DFT results

ZrNiSi2 [Pmn2_1], (100) face, t_film = 7.7 Å by GGA-PBE (remark: doubtful: it includes the strain energy of another functional's geometry) → surface energy 1.30 J m⁻²
InGaBAs3 [P3m1] by DFT-LDA → density of electronic states g(E) within roughly 0.2 eV on either side of the Fermi level 0.044 states/eV per atom
K2GeF6 [P-3], F_i×, supercell of 27 atoms by revTPSS → net spin magnetic moment per cell 1 μB, maximum spin magnetic moment on a single atom 0.594 μB
PtPdTe4 [P2_1/c], (001) face, t_film = 9.8 Å by GGA-PBEsol → vacuum work function 4.57 eV
SnGe5 [P3m1], Ge_i×, supercell of 24 atoms by GGA-PBE (remark: doubtful) → density of electronic states g(E) within roughly 0.4 eV on either side of the Fermi level 0.262 states/eV per atom
MgZnO2 [P3m1], V_Zn× (site 3 of 3), 48-atom cell, μ_i = μ_i(pure element) by GGA-PBEsol → formation energy E_f 4.83 eV
Ta2WMoC4 [Amm2], V_C× (next to 2 Mo, 3 Ta and 1 W), 24-atom cell, μ_i = μ_i(pure element) by GGA-PBE (remark: doubtful: it includes the strain energy of another functional's geometry) → formation energy E_f 1.34 eV
A-Gd2O3 by GGA-PBEsol → lattice constant a 3.705 Å, c-axis length 5.834 Å, crystallographic density D_x 8.678 g/cm^3, mean nearest-neighbour distance 2.299 Å, separation of the closest pair of atoms 2.229 Å [measured: Gd2O3 (cubic D5_3, Ia-3): density 7.407 g/cm³]
Mg2Hg2SeS3 [Fmm2] by PET-OMat-S+D3(BJ) (machine-learned potential) → transverse sound velocity v_t of the polycrystalline aggregate 1.676 km s⁻¹, Debye temperature from elastic wave velocities 193.0 K
PdS2 [Pbca], (100) surface, 8.3 Å film by GGA-PBEsol → theoretical band-gap energy 0.00 eV [measured: bulk PdS2 (Pbca): band gap 0.7 eV]
PbAs2O6 [P-31m] by TPSS (remark: doubtful: it includes the strain energy of another functional's geometry) → formation energy per atom -1.30 eV per atom
Fe8PbSbAs2 [I4mm] by MACE-MPA-0 (machine-learned potential) → V/N 15.2 Å³/atom
HfTiN2 [Pmmn], (001) face, t_film = 18.7 Å by r2SCAN+SOC (remark: doubtful: it includes the strain energy of another functional's geometry) → surface energy 2.95 J m⁻²
Na2Sb2TeSe3 [Pm] by MACE-MPA-0+D3(BJ) (machine-learned potential) → V/N 26.4 Å³/atom
NbSe2 [P6_3/mmc], two-dimensional (2D) nanosheet, 5-layer stack by GGA-PBEsol → density of electronic states g(E) within roughly 0.2 eV on either side of the Fermi level 0.862 states/eV per atom
rutile MgF2 [P4_2/mnm], V_F×, supercell of 24 atoms by GGA-PBEsol → average outward relaxation of the first-neighbor shell around the defect 0.006 Å, max. displacement of host atoms 0.020 Å
Hf2WTi2C5 [R3m] by WC → density of electronic states g(E) within roughly 0.4 eV on either side of the Fermi level 0.242 states/eV per atom
Pb3SeTe2 [P-3m1], (10-10) face, t_film = 3.9 Å by HSE06@PBE → ionization energy 4.53 eV
SrCu2O3 [Cmmm], (100) face, t_film = 3.9 Å by SevenNet-0 (machine-learned potential) → surface energy 0.80 J m⁻²
Mo2CSi [Pmn2_1], (100) face, t_film = 7.5 Å by DFT-LDA → vacuum work function 4.78 eV
NbRu2Al [Fm-3m], Pb_Al, 1/8 substitution by SCAN → density of electronic states g(E) within roughly 0.4 eV on either side of the Fermi level 0.402 states/eV per atom
Ga3Al2As5 [Cm], Cd_Ga (site 1 of 3), 1/9 substitution by MACE-MPA-0+D3(BJ) (machine-learned potential) → ΔE_sub 0.97 eV
In [Fm-3m] by DFT-LDA → V/N 24.4 Å³/atom [measured: In (I4/mmm): volume 26.14 Å³/atom (diffraction)]
HfMoCN [P3m1] by GGA-PBE (remark: without LO-TO splitting) → maximum zone-center phonon frequency (no LO-TO splitting) 695 cm-1
ZrTiO4 [P2_12_12], (010) face, t_film = 5.1 Å by GGA-PBEsol → ionization energy 6.59 eV
InGa5P3As3 [Pm], Ge substituting for P (next to 3 Ga and 1 In), 1 in 6 by DFT-LDA (remark: doubtful: it includes the strain energy of another functional's geometry) → ΔE_sub 1.29 eV
Mg2SnSiO6 [R3] by GGA-PBEsol → transverse sound velocity v_t of the polycrystalline aggregate 4.474 km s⁻¹, Debye temperature from elastic wave velocities 686.9 K
BN, Si substituting for N in a sheet, 1 in 16 by HSE06@PBE → theoretical largest energy gap near the Fermi level 2.541 eV, theoretical E_LUMO − E_HOMO 2.037 eV, net spin magnetic moment per cell 1 μB, maximum spin magnetic moment on a single atom 0.252 μB
HfZrTi2NbN5 [Imm2] by GGA-PBEsol → V/N 10.5 Å³/atom
CoNiAl2 [P21] by MEAM (force field) → VRH shear modulus G 53.30 GPa, Hill Young's modulus E_H 142.1 GPa, Voigt-Reuss-Hill Poisson ratio ν_VRH 0.333, polycrystalline longitudinal sound velocity 6.100 km s⁻¹, transverse sound velocity v_t of the polycrystalline aggregate 3.054 km s⁻¹, Debye temperature from elastic wave velocities 439.9 K
CaCdF4 [Pmmn] by PBEsol+D3 (remark: without LO-TO splitting) → maximum zone-center phonon frequency (no LO-TO splitting) 393 cm-1
Ge2SSe3, neutral Se vacancy (site 3 of 3) in a sheet, 36-atom cell by GGA-PBEsol → density of electronic states g(E) within roughly 0.4 eV on either side of the Fermi level 0.220 states/eV per atom